Calculated properties

crystal  space group  case  functional  result  observed
In2NiSn  No. 123  -  PET-OMat-S (machine-learned potential)  lowest zone-center optical phonon frequency (negative if imaginary) -50.19 cm^-1  -
NbSTe  F-43m  -  SevenNet-0 (machine-learned potential)  lowest zone-center optical phonon frequency (negative if imaginary) 49.93 cm^-1  -
GeSi4C5  No. 160  -  PET-OMAD-S (machine-learned potential)  lowest zone-center optical phonon frequency (negative if imaginary) 129.1 cm^-1  -
WMo3Te8  Pmm2  -  LDA  lowest zone-center optical phonon frequency (negative if imaginary) 29.94 cm^-1  -
Ga2AlN2Sb  No. 156  -  LDA  lowest zone-center optical phonon frequency (negative if imaginary) 35.55 cm^-1  -
GdYN2  P-6m2  at 5 GPa  PBEsol  lowest zone-center optical phonon frequency (negative if imaginary) -60.89 cm^-1  -
InSbSe3  No. 160  -  PBE+D3(BJ)  lowest zone-center optical phonon frequency (negative if imaginary) 47.25 cm^-1  -
cubic aluminum monophosphide  -  +2% biaxial (001) strain at constant perpendicular cell length  PBEsol  lowest zone-center optical phonon frequency (negative if imaginary) 414.2 cm^-1; mean electronic dielectric constant ε∞ 8.384; isotropically averaged refractive index n(λ → ∞) 2.896; birefringence Δn (ne − no) -0.019  unstrained AlP (F-43m): electronic permittivity = 7.5 (300 K); unstrained AlP (zincblende, F-43m): refractive index = 3 (298 K)
cubic Laves phase Au2Pb  -  (001) plane strained biaxially by +1.6%  PBEsol  lowest zone-center optical phonon frequency (negative if imaginary) -27.03 cm^-1  -
indium monoarsenide (InAs)  -  +2.25% biaxial (110) strain at constant perpendicular cell length  PBE  lowest zone-center optical phonon frequency (negative if imaginary) 187.3 cm^-1  -
Si  C2/m  +2.4% uniaxial strain along [100]  PBEsol  lowest zone-center optical phonon frequency (negative if imaginary) 68.45 cm^-1  -
titanium orthosilicate (TiSiO4)  No. 65  +3% biaxial (001) strain at constant perpendicular cell length  LDA  lowest zone-center optical phonon frequency (negative if imaginary) -81.05 cm^-1  -
In2GaAsSb2  No. 156  at 4.5 GPa  LDA  lowest zone-center optical phonon frequency (negative if imaginary) 27.46 cm^-1  -
B6P5As  No. 8  -  PET-OMAD-S (machine-learned potential)  lowest zone-center optical phonon frequency (negative if imaginary) 153.8 cm^-1  -
LaRu2Ge2  No. 139  (110) plane strained biaxially by +1%  MACE-MPA-0 (machine-learned potential)  lowest zone-center optical phonon frequency (negative if imaginary) 69.60 cm^-1  -
InGaSe2  R3m  -  PET-OMAD-S+D3(BJ) (machine-learned potential)  lowest zone-center optical phonon frequency (negative if imaginary) 41.82 cm^-1  -
ZnGeO2  P4mm  -  rev-vdW-DF2  lowest zone-center optical phonon frequency (negative if imaginary) 56.44 cm^-1  -
Mg3PAs  No. 25  -  SevenNet-l3i5 (machine-learned potential)  lowest zone-center optical phonon frequency (negative if imaginary) 105.0 cm^-1  -
ScAlN2  No. 156  at 15 GPa  PBEsol  lowest zone-center optical phonon frequency (negative if imaginary) 166.0 cm^-1; mean electronic dielectric constant ε∞ 6.197; isotropically averaged refractive index n(λ → ∞) 2.489  -
Heusler MgNi2In  Fm-3m  -  PBE  lowest zone-center optical phonon frequency (negative if imaginary) 129.3 cm^-1  -
InGa4N5  I-4m2  -  PET-OMAD-S+D3(BJ) (machine-learned potential)  lowest zone-center optical phonon frequency (negative if imaginary) 90.62 cm^-1  -
cubic SrTiO3  Pm-3m  +1% biaxial strain in the (001) plane  PBE  lowest zone-center optical phonon frequency (negative if imaginary) -182.6 cm^-1; mean electronic dielectric constant ε∞ 6.367  unstrained SrTiO3 (cubic perovskite, Pm-3m): electronic permittivity = 5.1 (single crystal, ellipsometry)
germanium carbide (GeC)  No. 58  -  PBEsol  lowest zone-center optical phonon frequency (negative if imaginary) 128.8 cm^-1  -
ScGaN2  No. 166  lattice parameters set to ScInN2 values  LDA  lowest zone-center optical phonon frequency (negative if imaginary) 28.51 cm^-1; mean electronic dielectric constant ε∞ 9.922  -
NaInSe2  No. 166  ε_[1-100] = -1.2%, uniaxial  PBEsol  lowest zone-center optical phonon frequency (negative if imaginary) 92.76 cm^-1  -
GeSi3  R3m  at 4 GPa  SCAN  lowest zone-center optical phonon frequency (negative if imaginary) 79.29 cm^-1  -
CuAu-ordered GaAlAs2  No. 115  (001) plane strained biaxially by -2%  LDA  lowest zone-center optical phonon frequency (negative if imaginary) 78.31 cm^-1  -
YGa4N5  No. 71  -  MACE-MPA-0+D3(BJ) (machine-learned potential)  lowest zone-center optical phonon frequency (negative if imaginary) -257.7 cm^-1  -
bronze-phase titanium(IV) oxide  -  at 4 GPa  PBE  lowest zone-center optical phonon frequency (negative if imaginary) 119.6 cm^-1  -
HfRuN2  No. 187  -  SevenNet-0 (machine-learned potential)  lowest zone-center optical phonon frequency (negative if imaginary) -370.3 cm^-1  -
BiSbTe3  -  ultrathin sheet  PBE+D3  lowest zone-center optical phonon frequency (negative if imaginary) 43.90 cm^-1  -
Al2PAs  No. 156  -  r2SCAN+D4  lowest zone-center optical phonon frequency (negative if imaginary) 66.47 cm^-1  -